Simulation summary

RbRuBrF5 (P2_1/m) by r2SCAN meta-GGA => V/N 19.7 Å^3/atom
1T'''-MoS2 by r²SCAN+D4 => V/N 18.5 Å^3/atom; vs expt.: MoS2 (R3m): volume = 17.73 Å³/atom (diffraction)